Comparing methods with experiment: lattice constant a

DyCuAl (P-62m). Calculations give 6.97 Å with DFT (PBEsol). Experiment gives 7.02 Å (polycrystal, 300 K, X-ray powder diffraction), 7.023 Å (ZrNiAl type) and 7.015 Å (ZrNiAl type).

Ti5P3 (P63/mcm). Calculations give 7.263 Å with r2SCAN meta-GGA. Measurements give 7.23 Å (Mn5Si3 type, powder), 7.234 Å (Mn5Si3 type, P-rich) and 7.218 Å (Mn5Si3 type, Ti-rich).

Sr2FeO3Br (P4/nmm). Calculations give 3.941 Å with r²SCAN+D3(BJ). Measurements give 3.931 Å (diffraction).

Mg2Ga (P-62c). Calculations give 7.645 Å with r2SCAN meta-GGA and 7.662 Å with DFT (PBEsol). Experiment gives 7.861 Å (hexagonal), 7.87 Å (hexagonal), 7.794 Å (hexagonal) and 7.85 Å (~C22).